Within AFQMC, InP is found to have a V/N of 25.3 Å³/atom. Measurements on it find a volume of 25.27 Å³/atom (diffraction).